Formula & Space group & Case & Functional & Remark & Result & expt. \\
\hline
Li2AuNbO4 & P-6m2, No. 187 & - & PBE & - & density of states within about 0.2 eV of the Fermi level 0.223 states/eV per atom & - \\
VNiSi & F-43m, No. 216 & +4.5% biaxial strain parallel to (111) & LDA (VWN) & - & density of states within about 0.2 eV of the Fermi level 1.395 states/eV per atom; mean Fermi velocity 1.299 10⁵ m/s; spin polarisation near the Fermi level 78.02 %; largest spin moment on one atom 0.703 μB & - \\
RuRhGa2 & P4/mmm, No. 123 & - & PBE & - & density of states within about 0.2 eV of the Fermi level 0.376 states/eV per atom; mean Fermi velocity 5.722 10⁵ m/s & - \\
AuAg3In & R3m, No. 160 & -1.5% biaxial strain parallel to (0001) & PBEsol & doubtful & density of states within about 0.2 eV of the Fermi level 0.322 states/eV per atom; energy relative to the unstrained cell 3.279 meV/atom & - \\
MnCoNi2 & Pmmm, No. 47 & uniaxial strain ∥ [010]: +1.5% & LDA & - & density of states within about 0.2 eV of the Fermi level 1.405 states/eV per atom; mean Fermi velocity 1.945 10⁵ m/s; spin polarisation near the Fermi level 3.43 %; largest spin moment on one atom 2.630 μB & - \\
cubic calcium ruthenium trioxide & Pm-3m, No. 221 & - & rSCAN & - & density of states within about 0.2 eV of the Fermi level 0.233 states/eV per atom; spin polarisation near the Fermi level -67.04 %; largest spin moment on one atom 1.467 μB & - \\
L10 NiFe & P4/mmm & - & r2SCAN & - & density of states within about 0.2 eV of the Fermi level 0.593 states/eV per atom; mean Fermi velocity 5.315 10⁵ m/s; spin polarisation near the Fermi level -56.59 %; largest spin moment on one atom 2.912 μB & NiFe (alloy, Fm-3m): ordered moment = 2.6 μB (for Fe, neutron diffuse scattering) \\
KCuWN2 & P-4m2 & - & SCAN & - & density of states within about 0.2 eV of the Fermi level 0.546 states/eV per atom & - \\
Hf3C2 & P6_3/mmc, No. 194 & at 6 GPa & PBEsol & - & density of states within about 0.2 eV of the Fermi level 0.252 states/eV per atom & - \\
PbAl2SnO6 & P-3m1, No. 164 & - & PBE+D3(BJ) & - & density of states within about 0.2 eV of the Fermi level 0.112 states/eV per atom & - \\
hexagonal Fe2Ge & - & - & BLYP & - & density of states within about 0.2 eV of the Fermi level 0.973 states/eV per atom; spin polarisation near the Fermi level -40.91 %; largest spin moment on one atom 2.245 μB & - \\
CuSn3O4 & P4mm, No. 99 & under biaxial strain of +4.5% in the (100) plane, other dimensions fixed & rev-vdW-DF2 & - & density of states within about 0.2 eV of the Fermi level 0.246 states/eV per atom; mean in-plane stress, positive in tension 3.257 GPa & - \\
Pt3CoGeSi3 & Pm & at 16 GPa & r2SCAN & - & density of states within about 0.2 eV of the Fermi level 0.233 states/eV per atom & - \\
HfZr4C2N3 & R3m, No. 160 & at 8 GPa & PBE & doubtful & density of states within about 0.2 eV of the Fermi level 0.232 states/eV per atom & - \\
PtCu4 & Immm, No. 71 & - & r2SCAN & - & density of states within about 0.2 eV of the Fermi level 0.339 states/eV per atom & - \\
Ni3Al4 & C2/m & -2.4% uniaxial strain along [100] & PBEsol & - & density of states within about 0.2 eV of the Fermi level 0.480 states/eV per atom; energy relative to the unstrained cell 0.862 meV/atom; uniaxial stress, positive in tension -1.019 GPa & - \\
Ni3Cu3InSn & Pmm2, No. 25 & - & PBEsol & - & density of states within about 0.2 eV of the Fermi level 0.749 states/eV per atom; spin polarisation near the Fermi level -10.49 %; largest spin moment on one atom 0.134 μB & - \\
RuCu3 & Fm-3m & - & LDA & - & density of states within about 0.2 eV of the Fermi level 1.188 states/eV per atom; spin polarisation near the Fermi level -63.80 %; largest spin moment on one atom 0.816 μB & - \\
MnCo2Ga & Fm-3m, No. 225 & in the MnCo2Sb lattice & revPBE & - & density of states within about 0.2 eV of the Fermi level 0.807 states/eV per atom; mean Fermi velocity 1.898 10⁵ m/s; spin polarisation near the Fermi level 33.20 %; largest spin moment on one atom 2.939 μB & unstrained MnCo2Ga (L21, Fm-3m): ordered moment = 3 μB (for Mn) \\
ordered Hg3P0.5As0.5 & P-6m2, No. 187 & at 0.5 GPa & PBE+D3(BJ) & - & density of states within about 0.2 eV of the Fermi level 0.467 states/eV per atom & - \\
Sn2Pb3Si3 & R3m & - & PBE & - & density of states within about 0.2 eV of the Fermi level 0.139 states/eV per atom & - \\
CsTlF3 & Pm-3m, No. 221 & - & r2SCAN & - & density of states within about 0.2 eV of the Fermi level 0.191 states/eV per atom & - \\
YLaN2 & P4/mmm, No. 123 & - & LDA & doubtful & density of states within about 0.2 eV of the Fermi level 0.110 states/eV per atom & - \\
ZrNb2N3 & I4/mmm, No. 139 & - & PBEsol & - & density of states within about 0.2 eV of the Fermi level 0.411 states/eV per atom & - \\
IrWO5 & Amm2, No. 38 & uniaxial strain ∥ [010]: -1% & PBE & - & density of states within about 0.2 eV of the Fermi level 0.236 states/eV per atom & - \\
PtAgCu2 & C2/m, No. 12 & - & RPBE & - & density of states within about 0.2 eV of the Fermi level 0.352 states/eV per atom; mean Fermi velocity 7.378 10⁵ m/s & - \\
ZrTa3N4 & R-3m, No. 166 & at 2 GPa & SCAN & - & density of states within about 0.2 eV of the Fermi level 0.399 states/eV per atom & - \\
La2Mn2O3Se2 & I4/mmm, No. 139 & in the ferromagnetic phase & PBE & - & density of states within about 0.2 eV of the Fermi level 0.239 states/eV per atom; spin polarisation near the Fermi level 37.63 %; largest spin moment on one atom 3.797 μB & La2Mn2O3Se2 (tetragonal layered, I4/mmm): ordered moment = 4.5 μB (for Mn, neutron powder diffraction) \\
KAlNb2O6 & P4/mmm, No. 123 & in the KScNb2O6 lattice & PBE & - & density of states within about 0.2 eV of the Fermi level 0.209 states/eV per atom & - \\
TaMoS3Te & P3m1, No. 156 & - & r2SCAN+rVV10 & - & density of states within about 0.2 eV of the Fermi level 0.632 states/eV per atom & - \\
L10 iron palladium & - & - & r2SCAN & - & density of states within about 0.2 eV of the Fermi level 0.614 states/eV per atom; mean Fermi velocity 5.177 10⁵ m/s; spin polarisation near the Fermi level -59.49 %; largest spin moment on one atom 3.212 μB & ordered moment = 3.01 μB (for Fe, extrapolated from room temperature to 0 K, by neutron diffraction) \\
HfPd5 & F-43m, No. 216 & - & rSCAN & - & density of states within about 0.2 eV of the Fermi level 0.673 states/eV per atom & - \\